Benchmark for La4PdO7 (C2/m)

Volume
- lab: 15.51 Å³/atom (diffraction)
- calculated, SevenNet-0 (machine-learned potential): 15.74 Å³/atom
- calculated, DFT-PBEsol: 15.03 Å³/atom
- calculated, DFT-PBE: 15.74 Å³/atom
- calculated, PET-OMAD-S (machine-learned potential): 15.31 Å³/atom
- calculated, MACE-MPA-0+D3(BJ) (machine-learned potential): 15.45 Å³/atom
- calculated, DFT-HSE06: 15.37 Å³/atom
- calculated, r2SCAN+rVV10: 15.28 Å³/atom
- calculated, DFT-r2SCAN: 15.44 Å³/atom